Task: estimate the DFT-PBE result for Ti<sub>4</sub>Y<sub>2</sub>O<sub>9</sub> (R3, no. 146).
Answer: density of states within about 0.4 eV of the Fermi energy 0.467 states/eV per atom

Q: What does DFT-PBEsol give for PbHgSSe (P3m1, no. 156)?
A: The harmonic mean of the directional hole effective masses is 0.516 mₑ.

Experimentally, Mg2GeO4 (Fd-3m) has a highest zone-centre phonon of 777 cm⁻¹ (powder, Raman).
Q: What does rigid-ion Morse (force field) give for Mg2GeO4 (P-3m1) (remark: without LO-TO splitting)?
A: The top zone-centre optical mode is 883 cm^-1.

Task: estimate the rVV10 result for Pb<sub>2</sub>Si<sub>6</sub>C<sub>7</sub>Ge (P3m1, no. 156) (-3.6% biaxial strain in the (0001) plane).
Answer: density of states within about 0.4 eV of the Fermi energy 0.172 states/eV per atom

Task: estimate the DFT (LDA) result for CuIn<sub>2</sub>Al<sub>3</sub>O<sub>8</sub> (Cm, no. 8).
Answer: magnetization M 0.01 μ_B/atom

Task: estimate the DFT-PBEsol result for CaMg<sub>4</sub>Y (P-6m2, no. 187) (-0.8% biaxial strain in the (0001) plane).
Answer: perpendicular strain ε<sub>⊥</sub> along the (0001) normal 0.467 %

Q: What does DFT-r2SCAN give for SnSi7C8 (Pm) (+6.75% shear strain between [010] and [001])?
A: The frequency of the lowest Γ-point optical mode (negative values denote imaginary frequencies) is 125.9 cm^-1, the average high-frequency dielectric constant is 7.024 and the polarization-averaged long-wavelength refractive index is 2.650.

Q: What does DFT-PBEsol give for MnB2ZrO6 (R-3) (remark: doubtful: it includes the strain energy of another functional's geometry)?
A: The heat of formation is -2.52 eV per atom.

Task: estimate the LAK result for TiNbAlC (P-3m1, no. 164).
Answer: density of states within about 0.4 eV of the Fermi energy 0.328 states/eV per atom

Task: estimate the DFT-PBE result for Ti3Ta5C4 (P3m1) (-3% biaxial strain in the (0001) plane).
Answer: density of states within about 0.4 eV of the Fermi energy 0.616 states/eV per atom, ΔE vs. the undeformed cell 38.66 meV/atom and mean in-plane stress σ<sub>∥</sub> (positive = tensile) -15.64 GPa

Task: estimate the DFT (LDA) result for Zr3CN (R3c).
Answer: bulk modulus 207 GPa

Q: What does SevenNet-l3i5 (machine-learned potential) give for MnNiAs<sub>2</sub> (P-3m1, no. 164) (remark: not the ground state)?
A: The heat of formation is -0.27 eV per atom.